Calculated properties

CdSn₂ZnO₄ (Imm2, #44), same cell size and shape as MgSn₂ZnO₄ | evGW0@r2SCAN | computed band gap 1.75 eV
Sn3SSe5 (Cm) | r2SCANh | computed band gap 1.44 eV; vs measured: Sn3SSe5 (alloy, P-3m1): optical gap 1.41 eV (300 K, piezoreflectance)
Ru₂Ir₃Ag₃ (Pmm2, #25) | HSE06 hybrid DFT | computed band gap 0.00 eV
Cl (Cmce), +2.25% uniaxial strain along [100] | DSH | computed band gap 6.53 eV
C12H4N4S3 (Pna21), at 4.5 GPa | DD-r2SCANH | computed band gap 1.98 eV
CsB₃S₅ (P1, #1) | HSE06 hybrid DFT | computed band gap 3.53 eV
Ag₄Zn₂Si₂SeSTe₆ (P1, #1), same cell size and shape as Ag₄Cd₂Si₂SeSTe₆ | PBE0 (remark: doubtful) | computed band gap 1.27 eV
YBi₂Cu₃O₆ (C2/m, #12) | HSE06 hybrid DFT | computed band gap 2.82 eV
PF3 (Ama2), at 4 GPa | SG4 | computed band gap 5.67 eV
S (Pnnm) | evGW0@r2SCAN | computed band gap 3.87 eV; vs measured: S (Fddd): band gap 2.5 eV
MgHg₃TeSe₃ (Cm, #8) | DFT (PBEsol) | computed band gap 0.00 eV
Li2WS4 (I-42m) | DD-RSH-CAM | computed band gap 3.36 eV
Hg6ZnCd5Se4Te8 (Fmm2), +3.6% shear strain between [100] and [010] | HSE06 hybrid DFT | computed band gap 0.47 eV
CrRuBr6 (C2/m) | PBEsol+DMFT | computed band gap 0.34 eV
La₂Sc₃GaN₆ (Pm, #6), same cell size and shape as Y₂Sc₃GaN₆ | evGW@r2SCAN | computed band gap 0.47 eV
NaLaNiCuAs2 (P-6m2), -0.8% biaxial strain in the (0001) plane | HSE06 hybrid DFT | computed band gap 0.00 eV
Y₂FeCoGe₄ (C2, #5), (001) biaxial strain, ε∥ = +2.25%, ε⊥ = 0 | HISS | computed band gap 0.00 eV
ZrPt₆Ag (P4/mmm, #123), +1.2% (001) biaxial strain | HSE06 hybrid DFT | computed band gap 0.00 eV
C₃H₉In (P4₂/n, #86) | DD-r2SCANH+SOC | computed band gap 6.23 eV
Ag₂PdSn (P3m1, #156) | LAK | computed band gap 0.00 eV
WRu₃CoSi₅ (P4mm, #99), -1.2% (001) biaxial strain | HSE06 hybrid DFT | computed band gap 0.00 eV
β-SnSe (Cmcm), at 2 GPa | HSE06 hybrid DFT | computed band gap 0.31 eV; vs measured: SnSe (orthorhombic Pnma layered) at ambient pressure: band gap 0.94 eV (powder, 300 K, diffuse reflectance)
NbSnPtTe₆ (R3, #146), -1% (0001) biaxial strain | v2-sregTM | computed band gap 0.00 eV
SnCd2S2Se (I4mm), +1.5% biaxial strain in the (110) plane | HSE06 hybrid DFT | computed band gap 0.00 eV
Ti2TaMoCo12 (Fmm2), at 2.5 GPa | r2SCAN meta-GGA (remark: doubtful) | computed band gap 0.00 eV
CsRbNiC₂ (P-6m2, #187) | DFT-LDA | computed band gap 0.74 eV
AgIn₅ (P4/mmm, #123) | r2SCAN meta-GGA | computed band gap 0.00 eV
perovskite thallium manganese trifluoride, +2% [001] uniaxial strain, lateral dimensions fixed | B3PW91 | computed band gap 4.51 eV
Ag2CdGeS3Te (Pc) | DFT (PBEsol) | computed band gap 0.50 eV
MgCN2 (R-3m), -2% uniaxial strain along [0001] | evGW0@r2SCAN | computed band gap 6.61 eV
Pd₅Cu₃ (P4/mmm, #123), applied [100]–[001] shear of +2.25% | OFR2 | computed band gap 0.00 eV
La₄NiO₈ (Cmmm, #65), applied [010]–[001] shear of +3% | DFT (PBEsol) (remark: doubtful: the cells may differ in a second way, such as a distortion that only some of them made, so their differences needn't come from the stated change) | computed band gap 0.87 eV